Calculations on MoW₃Si₈ in Immm with PET-MAD-S 1.6 (machine-learned potential) (remark: without LO-TO splitting) yield a highest-frequency Γ mode without LO–TO splitting of 446 1/cm.
Calculations on Ca₅Ba in C2/m with r2SCAN yield a volume per atom of 46.4 Å³/atom.
Calculations on a neutral Ge vacancy (site 6 of 7) in Ge7Si in Pmn21 (32-atom cell) with PBEsol yield a calculated energy gap between occupied and unoccupied states of 0.000 eV.
Calculations on orthorhombic tridymite (SiO2) in C2221 with Vashishta (force field) yield a volume per atom of 14.4 Å³/atom. Experiment gives it a volume of 15.08 Å³/atom (diffraction).
Calculations on HgZn2SeTe2 in Imm2 with Stillinger-Weber (force field) (remark: without LO-TO splitting) yield a highest-frequency Γ mode without LO–TO splitting of 301 1/cm.
With PBE+U, we obtain for a neutral V_Cu center in CuO in P4₂/mmc (32-atom simulation cell) a DOS near EF (about ±0.4 eV) of 0.500 states/eV per atom.
Calculations on an ultrathin sheet of BiSbS₃ in Cm (layer count 2) with r²SCAN+rVV10 (remark: doubtful) yield an electron affinity (EA) of 5.24 eV.
Calculations on the (001) surface of rock-salt InN in Fm-3m (7.1 Å film) with PBE+SOC yield a vacuum work function of 4.20 eV.
Calculations on SnZnCdO₄ in Imma with PBEsol yield an E_f of -1.35 eV per atom.
With PBE+D3(BJ), we obtain for LaNdTe₆ in Amm2 a volume per atom of 30.6 Å³/atom.
Calculations on an ultrathin sheet of MoWS₄ in Cm (layer count 2) with GLLB-SC yield a calculated Eg of 1.76 eV. Experimentally, MoWS4 (alloy, P63/mmc) has an optical gap of 1.87 eV (1 layer, reflectance contrast at room temperature).
With PBEsol, we obtain for a Ge_Al center (site 1 of 3) in Al₃YO₆ in R3 (8.33% Ge substitution) a calculated max. energy gap near EF of 2.950 eV and a calculated energy gap between occupied and unoccupied states of 0.024 eV.
With SCAN, we obtain for a neutral V_O center (next to 2 Co) in Co₂Sr₂O₅ in P4/mmm (pure-element reservoirs, 36-atom supercell) (remark: doubtful: it includes the strain energy of another functional's geometry) a ΔEf of 2.77 eV.
With SevenNet-0 (machine-learned potential), we obtain for Cd₃F₂Cl₄ in I4/mmm an E_f of -1.38 eV per atom.
With PET-OMAD-S (machine-learned potential), we obtain for a neutral Si_Ge center (next to 3 Ge and 1 Si) in Ge₂Si in P3m1 (+4.5% equibiaxial strain in (0001) ∥ cubic {111}, supercell size: 24 atoms, μ at the Ge-rich limit) a ΔEf of -0.09 eV.
Calculations on a (110) thin film of Nb (ca. 9 Å thick) with PBE yield a vacuum work function of 4.51 eV.
Calculations on a (0 1 0)-oriented Ge₂N₂O surface in Cc (5.4 Å thick layer) with PBEsol yield a mean nearest-neighbour (NN) spacing of 1.838 Å, a height difference between the highest and lowest nuclei in the film of 2.999 Å and a shortest interatomic distance of 1.799 Å.
Calculations on a (1 1 0)-oriented rocksalt RbH surface (8.4 Å thick layer) with HSE06@PBE yield a calculated Eg of 3.06 eV. Experimentally, bulk RbH (Fm-3m) has a band gap of 4.91 eV (powder, optical transmission).
Calculations on a (0 0 1)-oriented Ta surface in Im3̄m (8.3 Å thick layer) with PBE yield a vacuum work function of 3.76 eV. As measured, it has a work function of 4.15 eV (single crystal, (001) face).
Calculations on a neutral V_S center in a sheet of B₂S₂Te (35-atom simulation cell) with PBE yield a DOS near EF (about ±0.4 eV) of 0.356 states/eV per atom.
Calculations on a (112̄0)-oriented SnSi₃ surface in P3m1 (8.0 Å slab, dangling bonds saturated with H) with PBE (remark: doubtful: it includes the strain energy of another functional's geometry) yield a surface energy referenced to the bulk and molecular H₂ of 0.021 J/m^2.
With r2SCAN, we obtain for a neutral Pt_Ru center in PtRu₂ in Immm (27-atom simulation cell) a DOS near EF (about ±0.4 eV) of 0.860 states/eV per atom.
With PBEsol, we obtain for a (112̄0)-oriented Zn₂SSe surface in P3m1 (5.8 Å thick layer) a calculated minimum direct band gap of 2.545 eV.
Calculations on a (101̄0)-oriented NiAs-type MnSb surface in P6₃/mmc (3.5 Å thick layer) with PBE yield a vacuum work function of 4.48 eV.